Calculated properties

With vdW-DF-cx, we obtain for tin diiodide (space group C2/m) a computed largest energy gap near the Fermi level of 1.591 eV and a computed energy separation between the highest filled and lowest empty states of 1.591 eV. In experiments on it, the band gap is 2.4 eV.

Calculations on a neutral Mg-on-Ti antisite in SrMg2Ti2O7 (space group Imm2) (24-atom cell) with r2SCAN yield a computed largest energy gap near the Fermi level of 1.914 eV and a computed energy separation between the highest filled and lowest empty states of 0.000 eV.

Calculations on Si substituting for Al in AlB2N3 (space group P63mc) (12.5% Si) with PBEsol yield a computed largest energy gap near the Fermi level of 3.157 eV and a computed energy separation between the highest filled and lowest empty states of 0.000 eV.

Calculations on a neutral Se-on-Te antisite (site 1 of 3) in Pb6SSe2Te3 (space group P3m1) (36-atom cell) with optB86b-vdW (remark: doubtful: the cells may differ in a second way, such as a distortion that only some of them made, so their differences needn't come from the stated change) yield a computed largest energy gap near the Fermi level of 0.604 eV and a computed energy separation between the highest filled and lowest empty states of 0.604 eV.

Calculations on Sb on the Li site in ferroelectric lithium tantalate (space group R3c) (1 in every 14 substituted) with r2SCAN+SOC yield a computed largest energy gap near the Fermi level of 2.523 eV and a computed energy separation between the highest filled and lowest empty states of 0.000 eV. When undoped LiTaO3 (R3c) is measured, the band gap is 4.6 eV.

Calculations on Lu on the Y site in SrYAuSe₃ (space group Cmcm) (x_Lu = 25%) with PBEsol yield a computed largest energy gap near the Fermi level of 1.050 eV and a computed energy separation between the highest filled and lowest empty states of 1.050 eV.

Calculations on Co on the Ge site in alpha-germanium monoselenide (1 in every 16 substituted) with DD-PBE0 yield a computed largest energy gap near the Fermi level of 0.838 eV, a computed energy separation between the highest filled and lowest empty states of 0.838 eV, a net spin magnetic moment per cell of 3 μ_B and a maximum spin magnetic moment on a single atom of 2.307 μ_B. In experiments on undoped GeSe (Pnma), the band gap is 1.13 eV (single crystal, room-temperature absorption).

With HISS, we obtain for InAl₂BP₄ (space group R3m) a computed largest energy gap near the Fermi level of 1.224 eV and a computed energy separation between the highest filled and lowest empty states of 1.224 eV.

With HSE06, we obtain for B1 quicklime a computed largest energy gap near the Fermi level of 5.311 eV and a computed energy separation between the highest filled and lowest empty states of 5.311 eV. As measured, it has a band gap of 7.0 eV.

With r2SCAN+rVV10, we obtain for a neutral vacant Ca site in Ca₂CrTaO₆ (space group C2/m) (supercell of 40 atoms) (remark: not the ground state) a computed largest energy gap near the Fermi level of 1.791 eV and a computed energy separation between the highest filled and lowest empty states of 0.000 eV.

With GW (G₀W₀@PBEsol), we obtain for Os on the Fe site (site 2 of 2) in beta-iron disilicide (1 in every 8 substituted) a computed largest energy gap near the Fermi level of 1.050 eV and a computed energy separation between the highest filled and lowest empty states of 1.050 eV. In the lab, undoped FeSi2 (β, Cmce) shows a band gap of 0.85 eV (direct, approximate).

Calculations on K₄H₃Cl (space group Cmmm) with r2SCAN yield a computed largest energy gap near the Fermi level of 4.119 eV and a computed energy separation between the highest filled and lowest empty states of 4.119 eV.

Calculations on a neutral vacant As site (site 5 of 5) in Ga₈P₃As₅ (space group Cm) (supercell of 32 atoms) with HSE06 yield a computed largest energy gap near the Fermi level of 0.327 eV and a computed energy separation between the highest filled and lowest empty states of 0.000 eV.

With HSE06, we obtain for a neutral Te-on-Cd antisite (site 2 of 2) in BeCd₂Zn₅Te₈ (space group R3m) (supercell of 48 atoms) a computed largest energy gap near the Fermi level of 0.820 eV, a computed energy separation between the highest filled and lowest empty states of 0.820 eV, a net spin magnetic moment per cell of 2 μ_B and a maximum spin magnetic moment on a single atom of 0.689 μ_B.

With LDA, we obtain for a neutral vacant Se site (next to 1 Be) in BeCdHg₆Se₈ (space group P-42m) (supercell of 32 atoms) a computed largest energy gap near the Fermi level of 0.343 eV and a computed energy separation between the highest filled and lowest empty states of 0.343 eV.

With HSE12s, we obtain for a neutral vacant O site (site 2 of 2) in Ba₂RuAlO₆ (space group R-3m) (supercell of 40 atoms) (remark: not the ground state; doubtful) a computed largest energy gap near the Fermi level of 0.408 eV.

Calculations on Ge substituting for P in KInP2S7 (space group C2) (1 in 6) with TM yield a computed largest energy gap near the Fermi level of 2.244 eV and a computed energy separation between the highest filled and lowest empty states of 0.000 eV.

With optB86b-vdW, we obtain for a neutral S-on-Br antisite in a sheet of ZrSHBr (supercell of 48 atoms) a computed largest energy gap near the Fermi level of 2.140 eV and a computed energy separation between the highest filled and lowest empty states of 0.000 eV.

With HSE06, we obtain for Na substituting for Ti in ilmenite-type ZnTiO3 (space group R-3) (1 in 8) a computed largest energy gap near the Fermi level of 2.550 eV, a computed energy separation between the highest filled and lowest empty states of 1.499 eV, a net spin magnetic moment per cell of 3 μ_B and a maximum spin magnetic moment on a single atom of 0.569 μ_B. Measurements on undoped ZnTiO3 (R-3) find a band gap of 3.1 eV.

Calculations on Fe substituting for Si in orthorhombic SiS2 (space group Ibam) (1 in 16) with HSE06 (remark: doubtful) yield a computed largest energy gap near the Fermi level of 1.403 eV.

Calculations on Ti substituting for W (site 2 of 2) in monoclinic WO3 (space group P21/c) (1 in 8) with HSE06 (remark: doubtful) yield a computed largest energy gap near the Fermi level of 1.900 eV. Measurements on undoped WO3 (P21/c) find a band gap of 2.7 eV (indirect).

Calculations on Rh on the S site in beta-gallium(II) sulfide (1 in every 16 substituted) with HSE06 yield a computed largest energy gap near the Fermi level of 1.455 eV and a computed energy separation between the highest filled and lowest empty states of 0.000 eV. Measurements on undoped GaS (P63/mmc) find a band gap of 2.5 eV.

With HSEsol, we obtain for InAl₃B₂As₆ (space group P1) a computed largest energy gap near the Fermi level of 0.648 eV and a computed energy separation between the highest filled and lowest empty states of 0.648 eV.

With HSE06, we obtain for the neutral He interstitial in Ag₃SbSe₃ (space group R-3) (supercell of 28 atoms) a computed largest energy gap near the Fermi level of 1.035 eV and a computed energy separation between the highest filled and lowest empty states of 1.035 eV.